Simulation summary

crystal & symmetry & case & theory & remark & net magnetic moment μ [Bohr magnetons per atom] & measured \\
\hline
CoNi & P2/m & - & PBEsol & - & 1.12 & Co0.5Ni0.5 (alloy, fcc, Fm-3m): saturation moment per atom 1.173 μB (298 K) \\
As1 Fe1 S1 Y1 & No. 129 & (001)-layered antiferromagnetic order & PW91 & - & 0.00 & - \\
murdochite-type Ni₆MnO₈ & - & - & LDA & not the ground state & 0.00 & - \\
Co1 Mn2 Pt1 & No. 123 & cell parameters taken from Mn₂CoNi & WC & - & 2.17 & - \\
LiCr3Al8O17 & Cm & - & r2SCAN & - & 0.10 & - \\
Ir1 Li1 O6 Sr3 & No. 167 & +1% biaxial strain in (0001), no Poisson relaxation & PBE & - & 0.18 & - \\
rhombohedral chromium(III) chloride & - & - & LDA+U & - & 0.00 & saturation moment per atom 0.75 μB (rhombohedral low-temperature phase, in a saturating field, 2 K, magnetization) \\
IrNi2 & I4/mcm & - & revPBE & - & 0.32 & - \\
B1 Fe1 Ni1 & No. 8 & - & PBE & - & 0.73 & - \\
As2 Co1 Mn1 Sb2 & No. 6 & +5.4% shear, axes [010] and [001] & PBE & - & 0.34 & - \\
B1 iron(II) oxide & - & biaxially strained by -1% in the (001) plane & PW91 & - & 2.00 & - \\
Cu1 Fe1 O4 Ta1 & No. 95 & - & r2SCAN & - & 0.57 & - \\
Au4 V1 & No. 87 & biaxially strained by -1.2% in the (110) plane & PBE & - & 0.39 & unstrained Au4 V1 (I4/m): saturation moment per atom 0.2 μB (approximate, one of several experimental values) \\
Co1 Cu1 & No. 187 & biaxially strained by +0.8% in the (101̄0) plane & PBE & - & 0.79 & - \\
NiTiCl6 & R3 & +1.5% biaxial strain in the (0001) plane & revPBE & - & 0.25 & - \\
Co1 I1 Ni1 Sb1 & No. 156 & - & rev-vdW-DF2 & - & 0.55 & - \\
Cr1 O2 Pd1 & No. 12 & biaxially strained by +2% in the (001) plane & TPSS & - & 0.00 & - \\
ScNiB4 & Pbam & - & PBE & - & 0.00 & - \\
MnAs & P63/mmc & - & PBEsol & - & 1.26 & saturation moment per atom 1.7 μB (NiAs type) \\
Au2 Gd1 In6 Na3 & No. 194 & - & PBE+U & - & 0.64 & - \\
Li2Mn3SeO8 & R-3m & - & PBE+U & - & 0.91 & - \\
Mo3ReS8 & P-6m2 & +3% biaxial strain in the (0001) plane, other dimensions held & PBE+D3(BJ) & - & 0.04 & - \\
Nb1 S4 V1 & No. 187 & - & PBEsol & - & 0.15 & - \\
C2 Cr1 Eu2 & No. 62 & - & PBE+U & - & 2.67 & - \\